Calculated properties

MS2 predicts that Al4Mo2Sc in I4/mmm, tetragonal has an energy of formation of -0.36 eV per atom.
DFT-PBEsol gives Al4Ga2N5P in P3m1, trigonal a volume of 12.0 Å³ per atom.
DFT-r2SCAN gives Rh2Ni2Mg3In in Fmmm (-1.5% biaxial strain in the (100) plane) a volume of 14.4 Å³ per atom.
DFT-PBEsol gives Cs3AuO in Pm-3m a bulk modulus of 16 GPa.
PET-OMAD-S (machine-learned potential) predicts that Nb4Ta2C3 in P-3m1, trigonal has a bulk modulus of 202 GPa.
DFT-r2SCAN gives Ga4GeO4 in I-4 (remark: without LO-TO splitting) a top optical phonon of 553 cm⁻¹.
DFT (LDA) predicts that WZnBa2S6 in Fm-3m, cubic (remark: doubtful: it includes the strain energy of another functional's geometry) has an energy of formation of -1.19 eV per atom.
optB88-vdW gives half-Heusler CoTiAs a volume of 14.8 Å³ per atom.
DFT-r2SCAN gives Co4MnEr in F-43m, cubic a density of states within about 0.2 eV of the Fermi level of 0.972 states/eV per atom, a spin polarisation near the Fermi level of -72.55 % and a largest spin moment on one atom of 3.928 μB.
DD-RSH-CAM predicts that Ba2SbAsO7 in Imma, orthorhombic has a calculated band gap of 3.96 eV.
DFT-PBEsol predicts that BiMgKBr6 in P312, trigonal has a calculated band gap of 3.41 eV.
DFT-PBEsol predicts that ZrTi3 in Pm-3m has a density of 5.420 g/cm³, a mean distance to the nearest neighbour of 2.941 Å, a lattice constant a of 4.159 Å, a mean distance from Zr to its 12 nearest neighbours of 2.941 Å and a mean distance from Ti to its 12 nearest neighbours of 2.941 Å.
DFT-PBEsol gives HfSc2Se4 in Cmmm, orthorhombic an energy of formation of -1.60 eV per atom.
DFT-r2SCAN gives NaCsI2 in P4/nmm, tetragonal a calculated smallest direct gap of 4.303 eV.
DFT-PBEsol gives Al2Ga3InAs6 in Pmm2, orthorhombic (remark: without LO-TO splitting) a top optical phonon of 365 cm⁻¹.
HISS gives ZnCdSe2 in P63mc, hexagonal a calculated band gap of 2.11 eV. Measurements on ZnCdSe2 (alloy, F-43m) find a band gap of 2.1 eV (experimental value quoted from Adachi's 2009 compilation).
MACE-MPA-0 (machine-learned potential) gives SnAgAu2 in Pm, monoclinic (remark: doubtful; without LO-TO splitting) a top optical phonon of 132 cm⁻¹.
DFT-r2SCAN predicts that In2ScYN4 in I-4m2, tetragonal (+4.5% equibiaxial strain in (001)) has a lattice constant a of 4.946 Å, a lattice constant c of 8.940 Å, a density of 6.372 g/cm³, a mean distance to the nearest neighbour of 2.209 Å, a shortest distance from N to its first shell of neighbours of 2.178 Å and a longest distance from N to its first shell of neighbours of 2.473 Å.
WC gives InTa3B in Pm-3m, cubic (lattice parameters set to Zr3InB values) a density of states within about 0.2 eV of the Fermi level of 1.324 states/eV per atom.
DFT-PBEsol gives GaIn3PSb3 in R3m, rhombohedral an energy of formation of -0.08 eV per atom.
HSEsol gives Sr3AsIBr2 in P4/mmm an elastic constant C13 of 9.15 GPa, an elastic constant C33 of 83.70 GPa, an elastic constant C44 of 13.72 GPa, a Poisson's ratio (Hill average) of 0.243, a longitudinal speed of sound in a polycrystal of 3.737 km/s and a transverse speed of sound in a polycrystal of 2.176 km/s.
SCAN gives lithium strontium orthosilicate in I-42m, tetragonal a volume of 11.1 Å³ per atom.
DFT (LDA) predicts that SbGaS3 in R3c, rhombohedral has a calculated band gap of 0.74 eV.
LAK gives Al3CuRh2W2 in P4mm, tetragonal a calculated band gap of 0.00 eV.